Computed values

| Formula | Space group | Case | measured | Method | Remark | Highest zone-center phonon frequency [cm-1] |
|---|---|---|---|---|---|---|
| Zn2SSe | P3m1 | -1.2% biaxial strain in the (0001) plane | - | PBEsol | without LO-TO splitting | 337 |
| orthorhombic Br$_{2}$Cr$_{2}$ISb | #25 | - | - | LDA | without LO-TO splitting | 270 |
| orthorhombic Au$_{4}$GeP$_{4}$Pb | #38 | - | - | PET-OMat-S (machine-learned potential) | without LO-TO splitting | 502 |
| trigonal ordered Ge$_{0.25}$Si$_{0.75}$ | #156 | +1.2% biaxial strain parallel to (0001) | Ge0.25Si0.75 (diamond-type random alloy, Fd-3m): highest zone-centre phonon = 502 cm⁻¹ (film, 300 K, Raman scattering) | Tersoff (force field) | without LO-TO splitting | 505 |
| rhombohedral ordered Mg$_{0.2}$Zn$_{0.8}$S | #160 | +3% biaxial strain parallel to (0001) | - | r²SCAN | without LO-TO splitting | 382 |
| InTe | - | sheet | - | PBEsol | without LO-TO splitting | 206 |
| 1T-NbSe$_{2}$ | - | -2% biaxial strain parallel to (0001) | - | GFN1-xTB (tight binding) | without LO-TO splitting | 282 |
| B2 CoGa | - | uniaxial [110] strain of -3.6% | - | PET-OMAD-S (machine-learned potential) | without LO-TO splitting | 252 |
| trigonal ordered AlAs$_{0.5}$Sb$_{0.5}$ | #156 | - | - | PBEsol | without LO-TO splitting | 367 |
| Nb4Pd3P8 | P-4m2 | - | - | PET-OMat-S (machine-learned potential) | without LO-TO splitting | 347 |
| cubic ordered Si$_{0.625}$Ge$_{0.375}$ | #215 | at 1.5 GPa | - | GFN1-xTB (tight binding) | without LO-TO splitting | 427 |
| B1 OZn | - | +0.8% biaxial strain parallel to (001) | unstrained OZn (P63mc): highest zone-centre phonon = 551.7 cm⁻¹ (single crystal, 10 K, inelastic neutron scattering) | PBEsol | without LO-TO splitting | 270 |
| rhombohedral CHf$_{3}$N$_{4}$V$_{2}$ | #166 | - | - | PET-OMat-S (machine-learned potential) | without LO-TO splitting | 634 |
| tetragonal CN$_{2}$Nb$_{3}$Ru | #107 | - | - | SevenNet-0 (machine-learned potential) | without LO-TO splitting | 475 |
| orthorhombic As$_{3}$B$_{3}$GaSb | #25 | - | - | MACE-MPA-0 (machine-learned potential) | without LO-TO splitting | 469 |
| Cd3ZnSe4 | Cm | - | - | Stillinger-Weber (force field) | without LO-TO splitting | 308 |
| KNO3 | R3m | +3% uniaxial strain along [1-100] | - | PBE | without LO-TO splitting | 1343 |
| rhombohedral Br$_{2}$Ni | #166 | +0.8% biaxial strain parallel to (0001) | - | CHGNet 0.3.0+D3(BJ) (machine-learned potential) | without LO-TO splitting | 142 |
| CuPt-ordered InP$_{0.5}$As$_{0.5}$ | - | - | - | PBE | without LO-TO splitting | 290 |
| tetragonal C$_{2}$GePb | #115 | uniaxial [110] strain of -2% | - | PBEsol | without LO-TO splitting | 641 |
| antifluorite K$_{2}$O | #225 | ε = +1.6% along [111], all other strain components zero | - | PET-OMAD-S (machine-learned potential) | without LO-TO splitting | 190 |
| cubic AuO$_{6}$Pb$_{2}$Ta | #225 | - | - | SevenNet-l3i5 (machine-learned potential) | without LO-TO splitting | 751 |
| trigonal Al$_{3}$AsP$_{2}$ | #156 | - | - | PBE | without LO-TO splitting | 455 |
| InAl | R-3m | - | - | r²SCAN | without LO-TO splitting | 204 |